Computed values

Calculations on a neutral As-on-Al antisite (site 1 of 3) in Ga4Al3As6Sb (Cm) (56-atom cell, from the pure elements) with LDA (remark: doubtful: it includes the strain energy of another functional's geometry) yield an E<sub>f</sub> of 2.0 eV.
With r2SCAN+SOC, we obtain for Ba3 Po1 Se2 (P-3m1) (remark: doubtful: it includes the strain energy of another functional's geometry) a heat of formation of -2.2 eV/atom.
Calculations on Gd incorporated on the Y sublattice (Gd<sub>Y</sub>) in A-type Y<sub>2</sub>O<sub>3</sub> (1 in every 18 substituted) with PBEsol+SOC yield a total magnetic moment per cell of 6.954 Bohr magnetons, a largest local spin magnetic moment μ<sub>spin</sub> of 6.729 Bohr magnetons and a largest orbital moment magnitude on any atom of 0.016 Bohr magnetons.
Calculations on Mn incorporated on the Ag sublattice (Mn<sub>Ag</sub>) (site 2 of 4) in Ag4 Ge2 Hg1 S7 (Cc) (1 in every 8 substituted) with HSE06 yield a calculated widest band gap in the vicinity of the Fermi level of 0.854 eV, a calculated energy gap between occupied and unoccupied states of 0.371 eV, a total magnetic moment per cell of 4 Bohr magnetons and a largest local spin magnetic moment μ<sub>spin</sub> of 4.398 Bohr magnetons.
Calculations on scandium oxide (Sc<sub>3</sub>O) (P6<sub>3</sub>22) with PBEsol yield a bulk modulus K of 90 GPa.
With HSEsol, we obtain for the neutral Rh vacancy (V<sub>Rh</sub>) in strontium rhodium iridium germanide (SrRhIrGe<sub>2</sub>) (I-4m2) (cell size N<sub>atoms</sub> = 25) an electronic density of states near the Fermi level (within about 0.4 eV) of 0.246 states/eV per atom.
With HSE06, we obtain for the (11-20) facet of cobalt rhodium fluoride (CoRhF<sub>6</sub>) (R-3) (t<sub>film</sub> = 12.4 Å) (remark: doubtful: it includes the strain energy of another functional's geometry) a specific surface energy of 0.2 J/m2.
With PBEsol, we obtain for a neutral Zr antisite on the Zn site (Zr<sub>Zn</sub>) in Zr-Zn-Sn compound Zr<sub>5</sub>Zn<sub>2</sub>Sn (Fmmm) (32-atom cell, chemical potentials of the pure elements) an E<sub>f</sub> of 0.4 eV.
With HISS, we obtain for the (110) facet of francium nickel sulfide (Fr<sub>2</sub>Ni<sub>3</sub>S<sub>4</sub>) (Fmmm) (t<sub>film</sub> = 5.1 Å) a largest local spin magnetic moment μ<sub>spin</sub> of 0.843 Bohr magnetons.
Calculations on Ba substituting for Ca in SrCaPd4Sn2 (P-6m2) (1 in 4) with HSE06 yield an electronic density of states near the Fermi level (within about 0.4 eV) of 0.390 states/eV per atom.
Calculations on Li1 Na1 O4 Se1 (100) (I-4) (t<sub>film</sub> = 13.2 Å) with r2SCAN yield a VBM depth below vacuum of 7.9 eV.
With PBEsol, we obtain for As2 Ba8 Hg1 P6 Zn3 (P1) (remark: doubtful: the gap is so narrow that the bands may be inverted) an average electron effective mass of 0.18 m_0.
Calculations on Au3Cu2Zn3 (P-62m) with r2SCAN+SOC yield an electronic density of states near the Fermi level (within about 0.2 eV) of 0.272 states/eV per atom.
Calculations on a (110) film of Au-Al compound Au<sub>2</sub>Al (~8 Å thick, outermost Al replaced by Ga) with vdW-DF3-opt2 (remark: doubtful) yield an electronic density of states near the Fermi level (within about 0.2 eV) of 0.335 states/eV per atom.
With r2SCAN, we obtain for L12 CrNi<sub>3</sub> a magnetization M of 0.6 Bohr magnetons per atom.
Calculations on Al1 Po2 Tl1 (I4/mcm) with sX-LDA yield a calculated direct gap E<sub>g</sub>,dir of 0.413 eV.
Calculations on Al9 Ga13 In2 N15 P9 (Cm) (middle dopant pair) with HSE06 yield an electronic density of states near the Fermi level (within about 0.4 eV) of 0.040 states/eV per atom.
Calculations on a neutral Ta-on-W antisite (next to 3 Mo, 4 Ta and 1 W) in Ta3W4Mo2 (P-3m1) (36-atom cell, from the pure elements) with HSE06 (remark: doubtful: it includes the strain energy of another functional's geometry) yield an E<sub>f</sub> of 0.0 eV.
With BLYP, we obtain for the (110) facet of Ir-Pt-Ni-Al compound Ir<sub>2</sub>PtNiAl<sub>4</sub> (P4mm) (t<sub>film</sub> = 10.4 Å) (remark: doubtful: it includes the strain energy of another functional's geometry) a specific surface energy of 1.0 J/m2.
With r2SCAN, we obtain for a (0001) film of Ag-Ga compound Ag<sub>3</sub>Ga<sub>2</sub> (~11 Å thick, outermost Ga replaced by Sn) (remark: doubtful: the cells may differ in a second way, such as a distortion that only some of them made, so their differences needn't come from the stated change) an electron work function of 4.4 eV.
With PBEsol, we obtain for the (001) facet of Nb-Ir compound NbIr (Pmma) (t<sub>film</sub> = 14.5 Å) an electronic density of states near the Fermi level (within about 0.4 eV) of 0.934 states/eV per atom.
With HSE06, we obtain for cesium iodide (CsI<sub>2</sub>) (C2/m) a cell volume per atom of 60 Å³ per atom.
With PBEsol, we obtain for RuIrCuAl (P4mm) an electronic density of states near the Fermi level (within about 0.2 eV) of 0.865 states/eV per atom, an average v<sub>F</sub> of 2.762 10⁵ m/s, a VRH shear modulus G of 100.0 GPa, a Young's modulus (Voigt–Reuss–Hill average) of 262.4 GPa, a stiffness matrix element C11 of 347.0 GPa and a stiffness matrix element C12 of 168.3 GPa.
Calculations on yttrium nickel phosphide (Y<sub>2</sub>NiP) (Amm2) with HSE06 (remark: doubtful: it includes the strain energy of another functional's geometry) yield a heat of formation of -1.1 eV/atom.
With r2SCAN+SOC, we obtain for the Ba-Rh-Pt-Ga compound BaRhPt<sub>2</sub>Ga<sub>4</sub> (R-3m) an electronic density of states near the Fermi level (within about 0.2 eV) of 0.457 states/eV per atom.
With BLYP, we obtain for Hg substituting for Zn (site 3 of 3) in SrCa2Zn9 (C2/m) (1 in 27) (remark: doubtful: it includes the strain energy of another functional's geometry) a substitution energy E<sub>sub</sub> of 0.0 eV.
With PBEsol, we obtain for the Ir-Rh-Al compound Ir<sub>2</sub>RhAl<sub>8</sub> (Immm) a Debye temperature from elastic constants of 411.3 K.
Calculations on the (001) facet of magnesium nickel oxide (MgNiO<sub>3</sub>) (Pnma) (t<sub>film</sub> = 9.7 Å) with PBEsol yield an electron work function of 6.0 eV.
Calculations on CuInTeS (Cc) with PET-OMat-S (machine-learned potential) yield a bulk modulus K of 52 GPa.
With DD-RSH-CAM, we obtain for Si incorporated on the Sn sublattice (Si<sub>Sn</sub>) in tin titanium oxide (Sn<sub>2</sub>TiO<sub>4</sub>) (P4<sub>2</sub>/mbc) (1 in every 8 substituted) a calculated widest band gap in the vicinity of the Fermi level of 1.090 eV and a calculated energy gap between occupied and unoccupied states of 1.090 eV. Experimentally, undoped Sn2TiO4 (P42/mbc) has a band gap of 1.5 eV (powder, surface photovoltage spectroscopy).
With r2SCAN+SOC, we obtain for the Y-Au-Al compound Y<sub>4</sub>AuAl<sub>3</sub> (P4/mmm) an electronic density of states near the Fermi level (within about 0.2 eV) of 0.577 states/eV per atom.
With HSE06+D3(BJ), we obtain for the neutral S vacancy (V<sub>S</sub>) (site 3 of 6) in hafnium zirconium platinum sulfide (HfZrPtS<sub>6</sub>) (P3m1) (cell size N<sub>atoms</sub> = 36) (remark: doubtful: the moment doesn't fit the electron count, so bands are partly filled on this k-mesh) a calculated widest band gap in the vicinity of the Fermi level of 0.349 eV, a calculated energy gap between occupied and unoccupied states of 0.000 eV, a total magnetic moment per cell of 1.5 Bohr magnetons and a largest local spin magnetic moment μ<sub>spin</sub> of 0.169 Bohr magnetons.